Calculated properties

[PET-MAD-S 1.6 (machine-learned potential)] tetragonal Cd4 Po2 S1 Se1 (I-4): formation energy = -0.56 eV per atom
[vdW-DF2] rhombohedral In1 Sn1 Te1 (R-3m): formation energy = -0.22 eV per atom
[r2SCAN meta-GGA] tetragonal Au2 In1 Pd1 (P4/mmm): formation energy = -0.31 eV per atom
[vdW-DF] trigonal S3 Se3 V2 Zr1 (P3m1) (remark: doubtful: it includes the strain energy of another functional's geometry): formation energy = -1.03 eV per atom
[DFT-LDA] rhombohedral Hf1 Pt1 S2 (R-3m): formation energy = -0.96 eV per atom
[HSE06 hybrid DFT] TaNbNi (Fmmm) (remark: doubtful: it includes the strain energy of another functional's geometry): formation energy = -0.17 eV per atom
[DFT-LDA] monoclinic cadmium pyroantimonate (C2/m) (remark: doubtful: it relaxed to a cell whose proportions differ from the given one's by over 8%): formation energy = -1.33 eV per atom
[MACE-MPA-0 (machine-learned potential)] monoclinic Cs1 Pb1 Rb1 S4 Th1 (P2/m): formation energy = -1.41 eV per atom
[r2SCAN meta-GGA] monoclinic Al2 Ga1 In2 P3 Sb2 (Cm): formation energy = -0.39 eV per atom
[DFT (PBEsol)] triclinic Al1 Ga3 O4 P4 Zn4 (P1): formation energy = -0.91 eV per atom
[DFT-LDA] hexagonal gallium nitride (P63/mmc): formation energy = -0.21 eV per atom [expt.: GaN (P63mc): formation enthalpy = -160 kJ/mol (298 K, thermochemical tables)]
[DFT-LDA] triclinic Ag2 B1 Ga1 S3 Se1 (P1): formation energy = -0.44 eV per atom
[r2SCAN meta-GGA] tetragonal In1 La1 N1 (P4/nmm): formation energy = -0.78 eV per atom
[optB86b-vdW] hexagonal B1 O3 P1 Sr3 (P63/mmc) (remark: doubtful: it includes the strain energy of another functional's geometry): formation energy = -2.51 eV per atom
[vdW-DF] tetragonal Ag1 Zn1 Zr1 (P4/nmm) (remark: doubtful: it includes the strain energy of another functional's geometry): formation energy = -0.09 eV per atom
[DFT-LDA] Ruddlesden–Popper Cs2PbCl2I2 (remark: doubtful: it includes the strain energy of another functional's geometry): formation energy = -1.64 eV per atom
[BEEF-vdW] rhombohedral Ga2 Na2 S1 Se3 (R3m): formation energy = -0.18 eV per atom
[BLYP] IrGe (P4/nmm): formation energy = 0.03 eV per atom [expt.: IrGe (Pnma): formation enthalpy = -66.21 kJ/mol (direct synthesis calorimetry)]
[r2SCAN meta-GGA] rhombohedral ordered Cd0.75Zn0.25Te (R3m): formation energy = -0.55 eV per atom
[HSE06 hybrid DFT] tetragonal As4 Ge1 Mg2 Si1 (I-4): formation energy = -0.38 eV per atom
[r2SCAN meta-GGA] tetragonal As1 Cu1 In2 S2 (I-4m2): formation energy = -0.54 eV per atom
[optB88-vdW] trigonal Ga2 Pd2 Y1 Zn1 (P-3m1): formation energy = -0.67 eV per atom
[HSE06 hybrid DFT] ScZr3 (Pmm2) (remark: doubtful: it includes the strain energy of another functional's geometry): formation energy = -0.03 eV per atom
[DFT-LDA] Sn3GeTe4 (Pm-3m): formation energy = -0.21 eV per atom